With PBEsol, we obtain for Rb2CaHgF6 [Fm-3m] a calculated smallest direct gap of 3.573 eV. With B1WC, we obtain for Cs2MnF6 [P-3m1] a maximum spin magnetic moment on a single atom of 2.814 μB. Calculations on Pt2SnTiS8 [C2/m] with PBEsol yield an electron effective mass of 0.36 m_e. With PET-MAD-S 1.6 (machine-learned potential), we obtain for NiFr2H4 [I4/mmm] (at p = 1.5 GPa) an average volume per atom of 23 Å3/atom. With HSE06, we obtain for LaBaNaBr6 [P3] a calculated VBM–CBM gap of 5.2 eV. With r2SCAN+D3(BJ), we obtain for Zr2SnTiTe8 [C2/m] an average volume per atom of 31 Å3/atom. Calculations on Nb2HfP [Cmcm] with MACE-MPA-0 (machine-learned potential) yield an average volume per atom of 17 Å3/atom. Calculations on Ru3Co2 [I4/mmm] (-1.2% uniaxial strain along [001]) with HSEsol (remark: doubtful) yield a net magnetic moment μ of 1.2 μ_B/atom. Calculations on AlSH [P1] with DD-PBE0 yield a calculated VBM–CBM gap of 3.3 eV. Calculations on Al7P6Sb [Cm] (+0.75% uniaxial strain along [010]) with PBEsol yield an average volume per atom of 22 Å3/atom. Calculations on diboron triselenide [P3121] with PBEsol yield an electron effective mass of 1.27 m_e. With r2SCAN, we obtain for UNaO4 [R-3m] ((0001)-plane biaxial strain: +1.2%) (remark: without LO-TO splitting) a maximum zone-center phonon frequency (no LO-TO splitting) of 765 cm-1. Calculations on Au2Lu [P6/mmm] with PBEsol yield an average volume per atom of 20 Å3/atom. Calculations on SrPb2Te3 [P-3m1] with r2SCAN yield a hole effective mass mh* harmonically averaged over directions of 0.267 m_e, a G_VRH of 23.58 GPa, a Young's modulus (Voigt–Reuss–Hill average) of 59.01 GPa, an elastic stiffness c11 of 68.77 GPa and an elastic stiffness c12 of 18.88 GPa. With r2SCAN, we obtain for NbAs [I41md] a cell parameter a of 3.456 Å, a length of lattice vector c of 11.78 Å, a theoretical density of 7.919 g/cc, an average nearest-neighbor distance of 2.625 Å, a minimum distance from As to its nearest neighbors of 2.625 Å and a longest center-to-vertex distance in the As coordination polyhedron of 2.629 Å. When it is measured, a = 3.454, c = 11.684 Å (tetragonal, powder, 300 K, synchrotron XRD) and the density is 7.93 g/cm³ (tetragonal). Calculations on B2 iron monoaluminide (under uniaxial strain of +2% in the [110] direction) with SevenNet-l3i5 (machine-learned potential) yield a strain-induced change in total energy of 3.955 meV per atom and a uniaxial tensile stress (negative in compression) of 5.319 GPa. With r2SCAN, we obtain for Ga5Pd [I4/mcm] a density of electronic states g(E) within roughly 0.4 eV on either side of the Fermi level of 0.234 states/eV per atom. Calculations on Nb2Se [P4/nmm] (-1% biaxial strain in the (001) plane) with HSE06+D3(BJ) yield an average volume per atom of 17 Å3/atom. As measured, unstrained Nb2Se (C2/m) has a volume of 18.51 Å³/atom (diffraction). Calculations on SnBrI [Pnma] with rVV10 yield a hole effective mass mh* harmonically averaged over directions of 0.552 m_e. Calculations on BiSnIn2Au [P3m1] with BLYP yield a density of electronic states g(E) within roughly 0.2 eV on either side of the Fermi level of 0.505 states/eV per atom. Calculations on C2H6N4Se2 [P21/c] ((001)-plane biaxial strain: +1.5%) with HSE06+D3(BJ) yield a calculated VBM–CBM gap of 2.1 eV. With r2SCAN+D3(BJ), we obtain for C2H10N2O5 [P21212] (at p = 4 GPa) a change in cell volume of -11.00 %. With r2SCAN, we obtain for Ni2PtCu4Al3 [P3m1] (at 8 GPa) a cell parameter a of 3.950 Å, a length of lattice vector c of 9.719 Å, a theoretical density of 8.188 g/cc, an average nearest-neighbor distance of 2.355 Å, a minimum distance from Pt to its nearest neighbors of 2.518 Å and a longest center-to-vertex distance in the Pt coordination polyhedron of 2.877 Å. Calculations on CdPb3S4 [Amm2] with r2SCAN+rVV10 yield a cell parameter a of 8.350 Å, a unit-cell edge length b of 4.003 Å, a length of lattice vector c of 11.85 Å, a theoretical density of 7.227 g/cc and an average nearest-neighbor distance of 2.688 Å. With vdW-DF-cx, we obtain for ZnCuAs [P63mc] ((11-20) biaxial strain, ε∥ = -4.5%, ε⊥ = 0) a density of electronic states g(E) within roughly 0.2 eV on either side of the Fermi level of 0.079 states/eV per atom. Calculations on SnSi4O9 [C2] (at p = 6 GPa) with PBEsol (remark: doubtful) yield an electron effective mass of 1.49 m_e. With r2SCAN, we obtain for AlCuF6 [P-3] (remark: doubtful) a theoretical density of 3.955 g/cc, an average nearest-neighbor distance of 1.834 Å, a cell parameter a of 4.820 Å and a length of lattice vector c of 12.80 Å. With DD-PBE0, we obtain for HfCu2Cs2Se4 [C222] a calculated smallest direct gap of 3.280 eV. With PET-OMat-S (machine-learned potential), we obtain for TaMo2W3Al2 [C2] (-1.5% biaxial strain in the (001) plane) an average volume per atom of 16 Å3/atom. Calculations on Al5Cu2Ni2Rh [P4mm] ((001) biaxial strain, ε∥ = +1%, ε⊥ = 0) with PBEsol yield a density of electronic states g(E) within roughly 0.2 eV on either side of the Fermi level of 0.367 states/eV per atom, a strain-induced change in total energy of 2.617 meV per atom and a ⟨σ∥⟩ (tension positive) of 3.287 GPa. Calculations on Re3S2Se2Te2 [P3m1] with HSE06+D3(BJ) (remark: doubtful: it includes the strain energy of another functional's geometry) yield a ΔHf of -0.1 eV atom⁻¹. With r2SCAN, we obtain for SnAg2Cu3 [Amm2] (under uniaxial strain of +3.6% in the [100] direction) a density of electronic states g(E) within roughly 0.2 eV on either side of the Fermi level of 0.275 states/eV per atom, a strain-induced change in total energy of 3.027 meV per atom and a uniaxial tensile stress (negative in compression) of 1.587 GPa.